Calculated properties

compound & symmetry & system & theory & magnetic moment [μB/atom] & experiment \\
\hline
CoCu3 & Fm-3m & (110)-oriented surface, 6.1 Å thin film & DFT (PBE) & 0.41 & - \\
Ti3VO8 & Cm & - & DFT (r2SCAN) & 0.08 & - \\
bcc Fe & Im-3m & (111) surface, 8.9 Å film & DFT (PBEsol) & 2.29 & - \\
L10 CoNi & - & (110)-oriented surface, 6.9 Å thin film & DFT (LDA) & 1.19 & - \\
γ-Ni & - & (001)-oriented surface, 8.7 Å thin film & DFT (PBEsol) & 0.66 & - \\
MnSb & - & thin (10-10)-oriented layer, approximately 10 Å thick, with As on the outermost Sb sites & DFT (LDA) & 1.51 & - \\
Li2CrO3 & Cc & - & DFT (PBE) & 0.33 & - \\
InCo & Pm-3m & (110)-oriented surface, 8.7 Å thin film & vdW-DF-cx & 0.13 & - \\
Fe3Ni2 & - & (0001) film, about 8 Å thick ({111} on the underlying cubic axes) & DFT (PBEsol) & 2.02 & - \\
dhcp Co & - & (0001)-oriented surface, 14.1 Å thin film & DFT (PBE) & 1.64 & - \\
PtFe & R-3m & (10-10)-oriented surface, 6.3 Å thin film & DFT (PBE) & 1.72 & - \\
NiFe & C2/m & - & DFT (r2SCAN) & 1.75 & NiFe (alloy, Fm-3m): saturation moment per atom 1.64 μB (magnetic induction) \\
TiVO4 & Cmmm & - & DFT (PBEsol) & 0.17 & - \\
CoNi3 & P63/mmc & - & DFT (PBEsol) & 0.92 & CoNi3 (alloy, Fm-3m): saturation moment per atom 0.9625 μB (magnetic induction) \\
Mn2SiGe & P21 & (001)-oriented surface, 4.6 Å thin film & DFT (r2SCAN) & 1.47 & - \\
MoVS3Te & Pm & - & PBE+D3(BJ) & 0.03 & - \\